First-principles data

## Na2Cu3Ge4O12 (P-1), Ge-site Sb (SbGe) (5-fold site), 1 in 8
HSE03 results
remark: not the ground state; doubtful: the cells may differ in a second way, such as a distortion that only some of them made, so their differences needn't come from the stated change
calculated widest gap near the Fermi level: 0.979 eV
calculated gap between filled and empty levels: 0.351 eV

## spinel zinc cobaltite
DD-r2SCANH results
calculated widest gap near the Fermi level: 2.940 eV
calculated gap between filled and empty levels: 2.940 eV
expt.: ZnCo2O4 (Fd-3m): band gap 1.3 eV (film, x-ray photoemission and absorption with optical spectroscopy)

## 3R-copper aluminum oxide, Cu-site Ag (AgCu), 1 in 16
MS1 results
calculated widest gap near the Fermi level: 2.038 eV
calculated gap between filled and empty levels: 2.038 eV

## CsMg2Cd2As3 (Pmmm), Cd-site Hg (HgCd), 1 in 8
r2SCAN results
calculated widest gap near the Fermi level: 1.044 eV
calculated gap between filled and empty levels: 1.044 eV

## stannite Cu2CdSnSe4 (I-42m)
PBEsol results
calculated widest gap near the Fermi level: 0.441 eV
calculated gap between filled and empty levels: 0.000 eV
expt.: band gap 0.89 eV (tetragonal)

## KNaTa2O6 (Amm2)
HSE06 results
calculated widest gap near the Fermi level: 3.715 eV
calculated gap between filled and empty levels: 3.715 eV

## NaCr3O8 (C2/m)
mTASK results
calculated widest gap near the Fermi level: 1.310 eV
calculated gap between filled and empty levels: 1.310 eV

## Al2TiO5 (Cmc21), Zn substituting for Al (site 1 of 2), 1 in 12
PBE0 results
calculated widest gap near the Fermi level: 3.628 eV
calculated gap between filled and empty levels: 1.826 eV
net spin moment of the cell: 1 μB
largest spin moment on one atom: 0.279 μB

## VGeO4 (I-4), neutral vacant O site (Va_O), 30-atom cell
HSE06 results
remark: doubtful
calculated widest gap near the Fermi level: 1.250 eV

## BaGe3Se4 (Pm), neutral vacant Se site (VSe) (site 4 of 4), 32-atom cell
HSE06 results
calculated widest gap near the Fermi level: 0.734 eV
calculated gap between filled and empty levels: 0.734 eV

## ScAl2N3 (Cm)
LDA results
calculated widest gap near the Fermi level: 3.335 eV
calculated gap between filled and empty levels: 3.335 eV

## 3R-YCuO2, Y-site Sn (SnY), 1 in 7
HSE06 results
calculated widest gap near the Fermi level: 1.550 eV
calculated gap between filled and empty levels: 0.933 eV
net spin moment of the cell: 1 μB
largest spin moment on one atom: 0.362 μB
expt.: undoped YCuO2 (phase not stated): optical gap 3.5 eV

## HgZnSSe (P2221), Hg-site Sb (SbHg), 1 in 8
HSE06 results
calculated widest gap near the Fermi level: 1.509 eV
calculated gap between filled and empty levels: 0.000 eV

## CsBi2Br7 (P-1), Bi-site Sn (SnBi) (site 2 of 2), 1 in 8
DD-r2SCANH results
remark: doubtful
calculated widest gap near the Fermi level: 1.802 eV

## Cd4SSe3 (Pmn21)
MVS results
calculated widest gap near the Fermi level: 2.027 eV
calculated gap between filled and empty levels: 2.027 eV

## titanium disulfide, S-site Bi (BiS) in a sheet, 1 in 24
HSE06 results
remark: doubtful: the cell isn't fully relaxed
calculated widest gap near the Fermi level: 0.925 eV
calculated gap between filled and empty levels: 0.000 eV

## LaOH (R-3m), neutral interstitial Li (Li_i), 24-atom cell
DD-r2SCANH results
calculated widest gap near the Fermi level: 3.057 eV
calculated gap between filled and empty levels: 1.376 eV
net spin moment of the cell: 1 μB
largest spin moment on one atom: 0.029 μB

## ZnAl2SeTe3 (P1)
HISS results
calculated widest gap near the Fermi level: 2.765 eV
calculated gap between filled and empty levels: 2.765 eV

## CaMgGe (P4/nmm), Ge-site P (PGe), 1 in 8
HSE06 results
remark: doubtful: a hybrid seldom loses a moment, so this one has probably kept a false state from its start
calculated widest gap near the Fermi level: 0.628 eV
calculated gap between filled and empty levels: 0.000 eV
net spin moment of the cell: 0.000 μB
largest spin moment on one atom: 0.000 μB

## zinc-blende BP (F-43m), Fe substituting for B, 1 in 27
HSE06 results
calculated widest gap near the Fermi level: 0.334 eV
calculated gap between filled and empty levels: 0.000 eV
net spin moment of the cell: 1 μB
largest spin moment on one atom: 1.413 μB
expt.: undoped BP (F-43m): band gap 2.0 eV (298 K)

## sodium triniobate (Pmmn)
HISS results
calculated widest gap near the Fermi level: 4.935 eV
calculated gap between filled and empty levels: 4.935 eV

## wolframite-type ScTaO4 (P2/c)
SOGGA results
calculated widest gap near the Fermi level: 4.105 eV
calculated gap between filled and empty levels: 4.105 eV

## Na2Ga2O2SSe (Pm)
HSE06 results
calculated widest gap near the Fermi level: 3.485 eV
calculated gap between filled and empty levels: 3.485 eV

## Bi2Sb2Se3Te3, neutral Sb on the Te site (SbTe) (3-fold site) in a sheet, 20-atom cell
HISS results
remark: doubtful: the cells may differ in a second way, such as a distortion that only some of them made, so their differences needn't come from the stated change
calculated widest gap near the Fermi level: 0.535 eV
calculated gap between filled and empty levels: 0.398 eV